Si3GeSn2 (Cm); MACE-MPA-0 (machine-learned potential); bulk modulus B: 63 GPa
BiScO3 (P3m1), on the lattice of LuScO3; PET-OMat-S (machine-learned potential); bulk modulus B: 229 GPa
ordered MoS1.5Se0.5 (P3m1, no. 156); PBE+D3(BJ); bulk modulus B: 61 GPa
cubic perovskite CaSnO3; PBE; bulk modulus B: 150 GPa [expt.: CaSnO3 (Pnma): bulk modulus = 166 GPa (powder, ultrasonic interferometry)]
WGe2SiO8 (Cmm2, no. 35); PET-MAD-S 1.6 (machine-learned potential); bulk modulus B: 231 GPa
rock-salt ThN (Fm-3m); PBEsol; bulk modulus B: 193 GPa [expt.: bulk modulus = 175 GPa (NaCl-type, synchrotron XRD)]
CsTlI3 (Pm-3m, no. 221); PBEsol; bulk modulus B: 21 GPa
GePbCSn (Pmm2); PET-OMat-S (machine-learned potential); bulk modulus B: 51 GPa